Calculated properties

rhombohedral ordered Ge1.5Si1.5N4 [R-3m], substitutional carbon impurity at the nitrogen site (next to 3 Ge and 1 Si), on 1 of 16 sublattice sites by revPBE+D3(BJ) (remark: doubtful) -> net spin magnetic moment per cell 0.103 Bohr magnetons, max. atomic spin moment m_s 0.053 Bohr magnetons
(001)-oriented rutile nickel(II) fluoride surface, 6.1 Å thick by WC (remark: doubtful) -> work function Φ 4.92 eV
(100)-oriented B27 titanium monosilicide surface, 6.5 Å thick by GGA-PBE -> work function Φ 2.98 eV
cubic indium disilicate (In2Si2O7) [Fd-3m] by GGA-PBE -> Γ-point frequency of the computational cell's topmost phonon branch 793.8 1/cm
alpha-quartz GeO2 [P3121], (0001) surface, 5.8 Å film by LDA (remark: doubtful: it includes the strain energy of another functional's geometry) -> surface energy σ 1.89 J m-2
hcp Co [P63/mmc], (0001) surface, 14.1 Å film by SevenNet-0 (machine-learned potential) -> surface energy σ 1.84 J m-2 [lab value: Co (β (HCP), P63/mmc): mean surface energy = 2.1 J/m²]
(110)-oriented tetragonal ordered W0.5Mo0.5GeSi surface [P4mm], 9.3 Å thick by GGA-PBEsol (remark: doubtful: it includes the strain energy of another functional's geometry) -> surface energy σ 2.20 J m-2
(11-20)-oriented wurtzite cadmium telluride surface [P63mc], 7.0 Å thick by GGA-PBEsol -> calculated bandgap energy 1.72 eV [lab value: CdTe (P63mc): band gap = 1.47 eV (film, UV-Vis absorption)]
(001)-oriented orthorhombic nickel germanide surface, 11.5 Å thick by GGA-PBEsol -> surface energy σ 1.68 J m-2
monoclinic ordered Sc0.6Al0.4N [C2/m], neutral nitrogen-site vacancy (site 1 of 3), 30 atoms per supercell by GGA-PBE -> calculated largest eigenvalue gap in the neighborhood of the Fermi level 0.359 eV, calculated HOMO-LUMO energy gap ΔE_HL 0.000 eV
(110)-oriented rock-salt titanium carbide surface, 6.1 Å thick by vdW-DF2 (remark: doubtful: it includes the strain energy of another functional's geometry) -> surface energy σ 3.22 J m-2 [lab value: TiC (Fm-3m): mean surface energy = 1.19 J/m² (polycrystal)]
gallium nitride (GaN), neutral gallium-site vacancy, 36-atom host supercell, Ga-rich regime by PET-OMat-S+D3(BJ) (machine-learned potential) -> defect formation energy 7.61 eV
(110)-oriented rock-salt tin monoselenide surface [Fm-3m], 8.4 Å thick by GGA-PBEsol -> calculated bandgap energy 0.60 eV [lab value: bulk SnSe (orthorhombic GeS type, Pnma): band gap = 0.9 eV]
triclinic Ge2Si [P-1] by HSE06@PBE -> calculated largest eigenvalue gap in the neighborhood of the Fermi level 0.889 eV, calculated HOMO-LUMO energy gap ΔE_HL 0.889 eV
gamma-tellurium dioxide by HSE03 -> calculated minimum direct energy gap 4.069 eV [lab value: TeO2 (alpha-TeO2 (paratellurite), P41212): smallest direct gap = 3.79 eV (powder, diffuse reflectance spectroscopy)]
(11-20)-oriented rhombohedral GaAgNBr surface [R3m], 5.0 Å thick by HSE -> CBM depth below vacuum 4.46 eV
(10-10)-oriented hcp lanthanum surface [P63/mmc], 15.9 Å thick by GGA-PBE (remark: doubtful: it includes the strain energy of another functional's geometry) -> surface energy σ 0.74 J m-2
orthorhombic Al3P2Sb [Imm2] by PBE+D3(BJ) -> V/N 23.0 A^3/atom
Ge2SiC [P-4m2], neutral C-on-Si antisite, 32-atom cell, from the pure elements by r2SCAN+D3(BJ) (remark: doubtful: it includes the strain energy of another functional's geometry) -> defect formation energy 0.53 eV
trigonal Sn2GeSTe2 [P3m1], substitutional bismuth impurity at the germanium site, on 1 of 4 sublattice sites by PET-OMAD-S (machine-learned potential) -> substitutional energy -0.08 eV
orthorhombic sodium tantalate (NaTaO3) [Cmcm], (100) surface plane, 7.2 Å thick by GGA-PBEsol -> CBM depth below vacuum 3.47 eV
tetragonal scheelite BiVO4 [I41/a], Ge substituting for Bi, 1 in 4 by r²SCAN (remark: doubtful) -> max. atomic spin moment m_s 0.140 Bohr magnetons
(10-11)-oriented rhombohedral GeBi2Se2Te2 surface [R-3m], 3.6 Å thick by r²SCAN -> CBM depth below vacuum 4.20 eV
monoclinic ZnCdMg4O6 [P2/m], neutral oxygen-site vacancy (site 2 of 4), 24 atoms per supercell by r²SCAN -> mean radial displacement of the defect's first coordination shell (positive outward) -0.034 angstrom, max. displacement of host atoms 0.294 angstrom
triclinic ordered Si0.5Ge0.5 [P1], neutral silicon-site vacancy (site 4 of 4), 32-atom host supercell, Si-rich regime by MACE-MPA-0 (machine-learned potential) -> defect formation energy 1.93 eV
rhombohedral Nb3HfC4 [R-3m], neutral niobium-site vacancy (site 1 of 2), 32 atoms per supercell by GGA-PBEsol -> near-Fermi-level density of states (DOS, window half-width ≈ 0.4 eV) 0.305 states/eV per atom
orthorhombic V2W2ScHf [Imm2] by WC -> near-Fermi-level density of states (DOS, window half-width ≈ 0.4 eV) 1.543 states/eV per atom
AuAg [Pmmn], (010) surface, 6.1 Å film by GGA-PBEsol -> ⟨d_NN⟩ 2.838 angstrom, height difference between the highest and lowest nuclei in the film 4.043 angstrom, min. internuclear distance 2.830 angstrom
GeSb2Se4 [R3m] by rev-vdW-DF2 -> bulk modulus K 38 GPa
tetragonal Al2CuCo [P4/mmm], substitutional ruthenium impurity at the cobalt site, 25% Ru doping by GGA-PBE -> near-Fermi-level density of states (DOS, window half-width ≈ 0.4 eV) 0.383 states/eV per atom, electron spin polarization in an energy window around E_F -0.86 %, net spin magnetic moment per cell 0.757 Bohr magnetons, max. atomic spin moment m_s 0.457 Bohr magnetons
SiC [I4/mmm], B substituting for C, under +2% of biaxial strain in the (001) plane, 1 in 16 by PBE+D3(BJ) -> substitutional energy 0.83 eV
BiTeI [P3m1], sheet, 1 layer by r2SCAN+D3(BJ) -> cleavage energy E_cl 0.24 J m-2